Calculated properties

Task: estimate the mBEEF result for FePtSi2 [P4/mmm].
Answer: cell volume per atom 12 Å^3/atom

Q: What does vdW-DF3-opt2 give for Mg2TiSn [P4/mmm]?
A: The cell volume per atom is 20 Å^3/atom.

Q: What does DFT-LDA give for Sn3Si5GeC3 [Cm]?
A: The cell volume per atom is 18 Å^3/atom.

Q: What does DFT (PBEsol) give for In4AsSb3 [P3m1]?
A: The cell volume per atom is 33 Å^3/atom.

Q: What does DFT (PBEsol) give for GaAl2Sb3 [C2221]?
A: The cell volume per atom is 29 Å^3/atom.

Q: What does HSE06 hybrid DFT give for ScPt2Cu [I4/mmm]?
A: The cell volume per atom is 15 Å^3/atom.

Q: What does HSE06 hybrid DFT give for NbRh2Al [P4/mmm]?
A: The cell volume per atom is 14 Å^3/atom.

Task: estimate the DFT-LDA result for phosphorus trioxide [R3m].
Answer: cell volume per atom 16 Å^3/atom
Experimentally, P2O3 (P21/m) has a volume of 16.60 Å³/atom (diffraction).